Computed values

formula, symmetry, case, method, remark, calculated bandgap energy [eV], experimental value
PtCs₂Cl₂Br₂, Pmm2, -, HSE, -, 3.4, -
ordered Mg₀.₅Zn₀.₅O, R3m, ε_biax = -1% in the (0001) plane, HSE, -, 3.2, "Mg0.5Zn0.5O (alloy, P63mc): band gap = 4.5 eV (film)"
Tl₂Al₂TeSe₃, P3m1, -, HSE, doubtful, 0.2, -
hexagonal molybdenum(IV) telluride, -, ε_biax = -2% in the (0001) plane, r2SCAN+rVV10, -, 0.9, "unstrained MoTe2 (2H, P63/mmc): band gap = 1.0 eV (bulk, indirect)"
Ag₂Au₂CaSr, C2/m, -, r²SCAN, -, 0.0, -
CdBaOS, P6₃mc, -, HSE, -, 3.0, -
SnInAgS₄, I-4, -, r²SCAN, -, 1.6, -
ZnMgGeO₄, Imma, -, HSE, -, 4.2, -
LiCs₂Sb, F-43m, -, evGW0@r2SCAN, -, 1.8, -
SrInO6I, P312, on the lattice of RaInO6I, HSE, -, 3.8, -
bcc tantalum metal, -, +1.2% uniaxial deformation along [111], HISS+SOC, -, 0.0, "unstrained Ta (Im-3m): band gap = 0 eV (a metal, no gap)"
Bi₂Ti₄SbAs₅, Pm, -, r²SCAN, -, 0.0, -
Al₅PAsSb₃, Imm2, 1 GPa, rev-vdW-DF2, -, 0.9, -
Ge₂ZrTiO₈, Cmm2, constrained to the Hf₂ZrTiO₈ lattice, GGA-PBEsol, -, 1.4, -
Mg₄RbSb₃, R-3m, -, GGA-PBEsol, -, 0.6, -
Al₃CuHf₃Si₂, P-62m, -, r²SCAN, -, 0.0, -
L12 TiPd3, Pm-3m, +1% biaxial strain in the (001) plane, GGA-PBEsol, -, 0.0, -
YAlO₃ (yttrium monoaluminate), P2₁/m, -, HSE, -, 6.0, -
BiIn₄, P-3m1, +1.6% uniaxial deformation along [1-100], HSE, -, 0.0, -
NbIn₂CsTe₄, I-42m, -, r²SCAN, -, 1.4, -
AlSiS, R-3m, -, DD-PBE0, -, 1.7, -
ordered In₀.₅Ga₀.₅N, P-4m2, "+2% biaxial strain in (100), no Poisson relaxation", HSE, -, 1.1, "In0.5Ga0.5N (alloy, wurtzite, P63mc): band gap = 1.75 eV (film, 295 K, optical absorption)"
InAuHf, F-43m, ε_biax = +2% in the (001) plane, PBE0, -, 1.1, -
SnPdCa, P4/nmm, constrained to the CaNiSn lattice, HISS, -, 0.0, -
Rb3TeH, Pm-3m, -, HSE, -, 3.5, -
alpha-silver gallate, -, ε_biax = -2% in the (0001) plane, HSE, -, 2.0, unstrained AgGaO2 (R-3m): optical gap = 2.38 eV (optical onset)
Cd₃Hg₂S₄Se, R3m, constrained to the Hg₂Zn₃S₄Se lattice, r2SCAN+D4, -, 0.4, -
Ru₂O₃ (ruthenium sesquioxide), C2/c, constrained to the Nb₂O₃ lattice, HSE, -, 0.0, -
SrCa2LiN, P4/mmm, -, HSE, -, 0.0, -
NbTaMoC₃, P4mm, -, SOGGA, -, 0.0, -
TiSi₃C₄, Amm2, +0.75% uniaxial deformation along [010], GLLB-SC, -, 2.6, -
LaYPtPd, F-43m, -, HSE, -, 0.0, -